AgCu2Bi (Pmmn) | PET-OMat-S (machine-learned potential) (remark: without LO-TO splitting) | top zone-centre optical mode 188 cm-1
MgSnN2 (I4_1/amd) | PET-OMat-S (machine-learned potential) (remark: without LO-TO splitting) | top zone-centre optical mode 562 cm-1
MgAl2B2O7 (R32) | PET-MAD-S 1.6 (machine-learned potential) (remark: without LO-TO splitting) | top zone-centre optical mode 1269 cm-1
Ti5VAl2C4 (P3m1) | SevenNet-l3i5 (machine-learned potential) (remark: without LO-TO splitting) | top zone-centre optical mode 696 cm-1
NbAs (I4_1md) | N12 (remark: without LO-TO splitting) | top zone-centre optical mode 284 cm-1 [measured: highest zone-centre phonon = 268 cm⁻¹ (at room temperature, by Raman spectroscopy, on a single crystal)]
RbCuS (P6_3/mmc) | PET-OMat-S (machine-learned potential) (remark: without LO-TO splitting) | top zone-centre optical mode 208 cm-1
Li2TeF6 (P-31m) | SevenNet-l3i5+D3(BJ) (machine-learned potential) (remark: without LO-TO splitting) | top zone-centre optical mode 501 cm-1
GaB2NAs2 (P3m1) | PBEsol (remark: without LO-TO splitting) | top zone-centre optical mode 908 cm-1